[DFT (r2SCAN)] YAg7Al5 (space group Imm2): calculated density = 7.18 g/cc, signed distance to the hull of all other phases (positive above) = -9 meV per atom, cohesive energy = 3.45 eV/atom, density of states at the Fermi energy = 0.31 per eV per atom
[DFT (r2SCAN)] CaGd2O4 (space group Pnma): formation energy = -3.50 eV/atom
[DFT (r2SCAN)] Li2MnSi4O10 (space group P-1): magnetization M = 0.00 Bohr magnetons per atom
[r²SCANh] Mg2SnGe(SO4)6 (space group R3): computed band gap = 4.93 eV
[hybrid DFT (HSE06)] Bi2TeSe5 (space group Cmcm): computed band gap = 0.00 eV
[r²SCAN+rVV10] SrGa2B2O7 (space group Cmcm): magnetization M = 0.00 Bohr magnetons per atom
[DFT (r2SCAN)] Ca3MoO6(21-34) surface (space group R-3): ionisation energy = 4.58 eV
[r²SCAN+U] Nd8Cr7RuO24(201) surface (space group P-1): surface energy σ = 1.57 J m⁻²
[r²SCAN+U, scaled to measurement] calcium tellurite (space group Pnma): Mn²⁺ luminescence energy from r2SCAN+U = 1.94 eV
[DFT (r2SCAN)] ScIrAl5(103) surface (space group P4/mmm): surface energy σ = 1.68 J m⁻²
[hybrid DFT (HSE06)] BaNiF4 (space group Cmc21): computed lowest direct bandgap = 6.18 eV, computed electronic band gap Eg with SOC included = 6.13 eV
[r²SCAN+U] Y7Mn8SiTe8O48 (space group P1) (remark: the magnetic order is undecided): highest magnetic moment on any atom = 4.19 μ_B, magnetization = 0.12 T, ferromagnetic stabilization energy relative to the lowest competing magnetic order = 0.0 meV per magnetic atom
[DFT (r2SCAN)] Co8NbRh15S32 (space group Cm): formation energy = -0.64 eV/atom
[r²SCAN+rVV10] MnRhBi2Sb (space group Cmmm): energy barrier for interlayer sliding = 4.88 meV Å⁻², energy barrier for interlayer sliding at the more resistant gap if two exist = 4.88 meV Å⁻²
[hybrid DFT (HSE06)] strontium pyrophosphate (space group P-1): cell volume per atom = 13.8 A^3/atom; vs experiment: Sr2P2O7 (Pna21): volume = 14.42 Å³/atom (diffraction)
[DFT (r2SCAN)] SrLa8Ir5 (space group C2/m): cell volume per atom = 33.8 A^3/atom
[DFT (r2SCAN)] Lu3InN2 (space group P63/mmc): formation energy = -1.52 eV/atom
[the study of a defect (r²SCAN+rVV10, against HSE06's band edges)] Mg2TeSe (space group R3m), point defect Ge(Se): defect formation energy (DFE) with EF at the center of the band gap, under defect-favoring growth conditions = 2.40 eV
[HSE06, as a correction to r²SCAN+rVV10] Cu2BeSiTe4(102) surface (space group I-4): HSE06 ionisation potential (IP) = 5.30 eV, electron affinity χ calculated with HSE06 = 3.95 eV
[r²SCAN+rVV10] CeZn5 (space group P6/mmm) (remark: the magnetic order is undecided): magnetization M = 0.18 Bohr magnetons per atom
[DFT (r2SCAN)] Rh5Pt (space group Cmmm): magnetization M = 0.00 Bohr magnetons per atom
[DFT (r2SCAN)] Ag2InGaSe4 (space group I-4): ε_elec from r2SCAN = 8.03
[DFT (LDA)] AuCu3-type YIn3(110) surface: WF = 4.15 eV
[DFT (r2SCAN)] Al31Sn(100) surface (space group Pm-3m): surface energy σ = 0.93 J m⁻²